Calculated properties

At the DFT-r2SCAN level, TaIr2Ga2 [I4/mmm, no. 139] shows a shear modulus G of 56 GPa and an elastic modulus (E) of 153 GPa.
At the r2SCANh level, Ag3SBr [Cm] (no spin) shows an average volume per atom of 22.3 Å³ per atom.
At the DFT-r2SCAN level, Ba2Ni9B6 [R-3c, no. 167] shows a crystal density of 6.99 g/cc, a decomposition energy (negative if stable) of -5 meV per atom, an energy of cohesion of 5.21 eV atom⁻¹ and a DOS(EF) of 0.37 per eV per atom.
According to r2SCAN+rVV10, Cs2CuTaSe4 [P1, no. 1] has a formation energy per atom of -1.11 eV atom⁻¹.
At the DFT-r2SCAN level, the Ba8SnO6 (111) surface [Amm2, no. 38] (remark: perhaps lowered by a distortion) shows a surface energy of 0.40 J m⁻².
According to DFT-r2SCAN, Sc4Co3Cd3 [P4/mmm, no. 123] has a maximum magnetic moment on an individual atom of 1.33 μ_B, a saturation magnetization of 0.00 T, a magnitude of the spin polarisation of the Fermi-level density of states of 0.00 % and a lowest energy among non-FM spin configurations, referenced to FM of -8 meV per magnetic atom.
According to DFT-r2SCAN, Y2Zr7N10 [P-1, no. 2] has a K0 of 215 GPa.
At the r2SCAN, against HSE06's band edges level, a H_i center in Y12O12(CN2)4TeSe [P2/m, no. 10] shows a depth of the donor charge transition level from the CBM of 2.10 eV, an acceptor charge transition level referenced to the VBM of 0.12 eV, a trap depth of the deepest defect level, relative to the nearest band edge of 0.12 eV and a formation energy of H_i⁺ at the VBM of 1.51 eV.
According to r2SCAN+U+rVV10, W2Re2O13 [C2, no. 5] has a crystal density of 6.42 g/cc and a decomposition energy (negative if stable) of 43 meV per atom.
According to DFT-r2SCAN, the LuNi3Cu2 (10-14) surface [R3m, no. 160] (nonmagnetic calculation) has a surface energy of 2.04 J m⁻².
At the DFT-r2SCAN level, Ba5SrMg2Si4O16 [P3m1, no. 156] shows a formation energy per atom of -3.23 eV atom⁻¹.
At the DFT-PBEsol level, vanadium disilicide [Cmcm, no. 63] shows an average volume per atom of 12.7 Å³ per atom. Experiment gives VSi2 (P6422) a volume of 12.82 Å³/atom (diffraction).